According to HSE12, orthorhombic palladium monosilicide has a cell volume per atom of 14.6 Å^3/atom. Experimentally, it has a volume of 14.65 Å³/atom (diffraction).
According to rev-vdW-DF2, a two-dimensional structure of NbSeTe (2L, θ = 0°, Se-over-hollow registry) (remark: doubtful) has a work function Φ of 5.27 eV.
At the optB88-vdW level, Au2NiRhO4 (R-3m) (superlattice period 1 + 1) shows a magnetic moment per atom of 0.12 Bohr magnetons per atom.
At the PET-OMAD-S (machine-learned potential) level, Ti2As (I4/mmm) shows a formation enthalpy of -0.91 eV atom⁻¹.
At the evGW@r2SCAN level, YScN2 (P4/mmm) (3 + 3 superlattice) shows a computed bandgap energy of 0.93 eV.
At the HSE12s level, B33 ZrPt shows a density of states within about 0.4 eV of the Fermi energy of 0.394 states/eV per atom.
At the LAK level, Fe6RuIr (P-6m2) (superlattice period 1 + 1) shows a density of states within about 0.4 eV of the Fermi energy of 1.162 states/eV per atom.
According to GGA-PBEsol, L12 CrPt3 has a lattice parameter a of 3.860 Å, a ρ of 18.40 g/cm^3, a mean nearest-neighbor separation of 2.729 Å and an average distance d_avg from Cr to the 12 nearest atoms of 2.729 Å. In experiments on it, a = 3.874 Å (quoted Cr-Cr distance along the cube edge).